{"formula": "Ba2ZrSnO6", "sg": "Fm-3m", "case": "at 6 GPa", "xc": "MACE-MPA-0 (machine-learned potential)", "cell volume per atom [Å³/atom]": 14.4}
{"formula": "IrPtO₄", "sg": "P3̄m1, no. 164", "case": "-1.6% biaxial strain parallel to (0001)", "xc": "PBE+D3(BJ)", "cell volume per atom [Å³/atom]": 11.8}
{"formula": "Ti₈CN₃", "sg": "C222, no. 21", "case": "at a pressure of 8 GPa", "xc": "DFT-PBEsol", "cell volume per atom [Å³/atom]": 12.0}
{"formula": "NaMo₆Se₈", "sg": "R3̄, no. 148", "case": "+2% biaxial strain parallel to (101̄0)", "xc": "GFN1-xTB (tight binding)", "cell volume per atom [Å³/atom]": 20.7, "experimental value": "unstrained NaMo6Se8 (R-3): volume = 20.66 Å³/atom (300 K, diffraction)"}
{"formula": "ZnHfP₂", "sg": "R3m, no. 160", "case": "at a pressure of 4 GPa", "xc": "LAK", "cell volume per atom [Å³/atom]": 22.4}
{"formula": "Na₂NbNO₆", "sg": "R32, no. 155", "case": "at a pressure of 5 GPa", "xc": "SevenNet-l3i5 (machine-learned potential)", "cell volume per atom [Å³/atom]": 12.9}
{"formula": "MoN", "sg": "P6₃/mmc, no. 194", "xc": "PBE+rVV10L", "cell volume per atom [Å³/atom]": 10.0, "experimental value": "MoN (P63mc): volume = 10.01 Å³/atom (diffraction)"}
{"formula": "BeCd₃Se₂Te₂", "sg": "P3m1, no. 156", "xc": "AM05", "cell volume per atom [Å³/atom]": 28.8}
{"formula": "NbZrTi₂Si₈", "sg": "Amm2, no. 38", "xc": "DFT-PBEsol", "cell volume per atom [Å³/atom]": 14.7}
{"formula": "Sn₂CGe", "sg": "P4̄m2, no. 115", "xc": "PET-OMAD-S (machine-learned potential)", "cell volume per atom [Å³/atom]": 21.6}
{"formula": "MgZnCl4", "sg": "C2/m", "xc": "PBE+D3(BJ)", "cell volume per atom [Å³/atom]": 21.6}
{"formula": "PtPdNi₂Ge₄", "sg": "Pm, no. 6", "case": "+1% biaxial strain parallel to (001)", "xc": "DFT-PBEsol", "cell volume per atom [Å³/atom]": 14.8}
{"formula": "TaVO₅", "sg": "I4mm, no. 107", "xc": "DFT-PBEsol", "cell volume per atom [Å³/atom]": 17.0, "experimental value": "TaVO5 (Pnma): volume = 16.19 Å³/atom (diffraction)"}
{"formula": "MnFe₂Pt", "sg": "Pmm2, no. 25", "case": "ε_[010] = +3%, uniaxial", "xc": "DFT-PBE", "cell volume per atom [Å³/atom]": 13.5}
{"formula": "AgGaAsCl", "sg": "I212121", "xc": "DFT-PBE", "cell volume per atom [Å³/atom]": 26.3}
{"formula": "CaMnSe₃", "sg": "I4/m, no. 87", "case": "+1.5% biaxial strain parallel to (110)", "xc": "SevenNet-l3i5 (machine-learned potential)", "remark": "not the ground state; doubtful", "cell volume per atom [Å³/atom]": 23.1}
{"formula": "Hg2SSe", "sg": "R-3m", "xc": "DFT-PBE", "cell volume per atom [Å³/atom]": 23.1}
{"formula": "RuPt", "sg": "P6̄m2, no. 187", "xc": "optB88-vdW", "cell volume per atom [Å³/atom]": 14.9}
{"formula": "InAl₃As₄", "sg": "R3m, no. 160", "case": "+1.6% biaxial strain parallel to (0001)", "xc": "DFT-PBE", "cell volume per atom [Å³/atom]": 25.6}
{"formula": "Au4NCl", "sg": "I-4m2", "case": "at 8 GPa", "xc": "PET-OMAD-S (machine-learned potential)", "cell volume per atom [Å³/atom]": 16.6}
{"formula": "LiAlW₂O₈", "sg": "P2, no. 3", "case": "-2.25% biaxial strain parallel to (100)", "xc": "PET-OMAD-S (machine-learned potential)", "cell volume per atom [Å³/atom]": 10.0}
{"formula": "GaAs", "case": "+0.75% biaxial strain parallel to (001)", "xc": "Tersoff (force field)", "cell volume per atom [Å³/atom]": 22.8, "experimental value": "unstrained GaAs (F-43m): volume = 22.59 Å³/atom (diffraction)"}
{"formula": "Ca₃CoGe₂O₈", "sg": "C2/c, no. 15", "xc": "PBE+U", "cell volume per atom [Å³/atom]": 13.0}
{"formula": "Sr₂PbSnO₆", "sg": "I4/m, no. 87", "case": "at a pressure of 6 GPa", "xc": "DFT-PBE", "cell volume per atom [Å³/atom]": 13.8}
{"formula": "SnZrO₃", "sg": "Pm3̄m, no. 221", "xc": "SCAN", "cell volume per atom [Å³/atom]": 14.2}
{"formula": "Cu₃HgC", "sg": "Pm3̄m, no. 221", "xc": "MACE-MPA-0 (machine-learned potential)", "cell volume per atom [Å³/atom]": 12.8}
{"formula": "wurtzite ZnS", "xc": "PET-OMat-S (machine-learned potential)", "cell volume per atom [Å³/atom]": 20.2, "experimental value": "volume = 19.81 Å³/atom (diffraction)"}
{"formula": "rock-salt InN", "sg": "Fm-3m", "case": "+0.75% uniaxial strain along [001]", "xc": "DFT-PBEsol", "cell volume per atom [Å³/atom]": 12.6, "experimental value": "unstrained InN (P63mc): volume = 15.39 Å³/atom (diffraction)"}
{"formula": "Cr₂Cl₅", "sg": "C2/c, no. 15", "xc": "DFT (LDA)", "cell volume per atom [Å³/atom]": 20.3}
{"formula": "Ta₃Nb₄Ru₇", "sg": "P4mm, no. 99", "case": "+2.25% biaxial strain parallel to (001)", "xc": "DFT-PBE", "cell volume per atom [Å³/atom]": 16.3}
{"formula": "kesterite Cu₂ZnSnS₄", "case": "+1.6% biaxial strain parallel to (001)", "xc": "MACE-MPA-0 (machine-learned potential)", "cell volume per atom [Å³/atom]": 20.6, "experimental value": "unstrained Cu2ZnSnS4 (I-4): volume = 20.02 Å³/atom (293 K, diffraction)"}
{"formula": "Ga₂InBN₄", "sg": "P3m1, no. 156", "xc": "r²SCAN+rVV10", "cell volume per atom [Å³/atom]": 10.3}